When an ultrathin sheet of WS$_2$ (P6$_3$/mmc, #194) (N = 2 layers) is calculated with LDA, the ionization potential (IP) is 5.44 eV. In the lab, WS2 (R3m) shows an ionisation energy of 5.74 eV (film, 1 layer).